Computed values

PET-OMat-S (machine-learned potential) predicts that Ni2Pt5Co in I4/mmm has a bulk modulus of 210 GPa.

DFT (LDA) predicts that V2Hf2C3N in Pmmm has a volume of 10.4 Å³ per atom.

DFT-r2SCAN gives AlGa2P3 in I-4m2 ((001)-plane biaxial strain: +0.75%) a theoretical smallest direct gap of 1.987 eV.

LAK predicts that cadmium silicon diphosphide chalcopyrite ((001)-plane biaxial strain: -1.5%) has a theoretical smallest direct gap of 2.103 eV. Measurements on unstrained CdSiP2 (I-42d) find a smallest direct gap of 2.71 eV (300 K, reflectance spectra).

DFT-PBEsol gives LuY3B4 in Cm a lowest optical phonon at the zone centre (negative if imaginary) of 115.8 cm⁻¹.

GW (G0W0@HSE06) predicts that AlInP2 in P-4m2 ((100)-plane biaxial strain: -1.5%) has a theoretical band gap of 2.23 eV. Experiment gives Al0.5In0.5P (alloy, F-43m) a smallest direct gap of 2.69 eV (film, 5 K).

DFT-PBEsol predicts that HfFe5 in F-43m (+3.6% uniaxial strain along [110]) has a net magnetic moment of 1.70 μB per atom.

DFT-PBEsol gives TlPdMg4 in I422 a density of states within about 0.2 eV of the Fermi level of 0.354 states/eV per atom.

Stillinger-Weber (force field) gives Cd3ZnS3Te in Pm (+1% biaxial strain in the (010) plane, other dimensions held) (remark: without LO-TO splitting) a highest zone-center phonon frequency of 419 cm⁻¹.

HSE06+D3(BJ) gives InSbTe3 in Cmc21 a formation energy of -0.24 eV per atom.

HSEsol predicts that V6SiAs in Pm-3 has a density of states within about 0.2 eV of the Fermi level of 0.742 states/eV per atom.

DFT-PBEsol predicts that α-copper indium selenide (uniaxial strain ε = -0.8% along [110]) has a lowest optical phonon at the zone centre (negative if imaginary) of 56.23 cm⁻¹, a mean lattice thermal conductivity at 300 K of 7.644 W/(m K), a lattice thermal conductivity across the c axis at 300 K of 7.582 W/(m K), a lattice thermal conductivity along the c axis at 300 K of 7.766 W/(m K) and a mean lattice thermal conductivity at 300 K with a single isotope of each element of 7.708 W/(m K). Measurements on unstrained CuInSe2 (I-42d) find a thermal conductivity of 0.086 W/(cm K) (273 K). Measurements on unstrained CuInSe2 (chalcopyrite, I-42d) find a thermal conductivity of 0.09 W/(cm K).

DFT-PBEsol gives ZnAuRhZr in I-4m2 a volume of 16.0 Å³ per atom.

DFT-PBEsol gives HfTi2O6 in P-31m a lowest optical phonon at the zone centre (negative if imaginary) of -27.52 cm⁻¹, a mean electronic relative permittivity of 6.397, a long-wavelength refractive index (mean over directions) of 2.529 and a birefringence (extraordinary less ordinary index) of -0.230.

OFR2 predicts that CaRu2Zn2B in P4/mmm has a density of states within about 0.2 eV of the Fermi level of 0.672 states/eV per atom.

DFT-r2SCAN predicts that In2RbCsI6 in Cm has a volume of 54.5 Å³ per atom.